Simulation summary

r2SCAN run on Rh3Co (space group P63/mmc) finished: DOS within ~0.2 eV of EF = 0.825 states/eV per atom, spin polarization near EF = -15.47 %, maximum atom-resolved spin moment = 2.233 μB
LDA run on Mg2SnSiAs4 (space group I-4) finished: average volume per atom = 24.7 A^3/atom
r2SCAN run on Hf5C4O (space group R-3m) finished: elastic constant C33 = 429.1 GPa, elastic constant C44 = 152.3 GPa, Hill-averaged Poisson ratio = 0.214, speed of sound (longitudinal, polycrystalline) = 5.945 km s⁻¹, polycrystalline shear wave velocity = 3.587 km s⁻¹, Debye temperature (elastic) = 510.0 K
r²SCAN+rVV10 run on CrSiTe3 (space group R-3) finished: maximum atom-resolved spin moment = 3.326 μB; vs measured: ordered moment = 2.8 μB (rhombohedral van der Waals layered, single crystal, for Cr, 2 K, isothermal magnetization)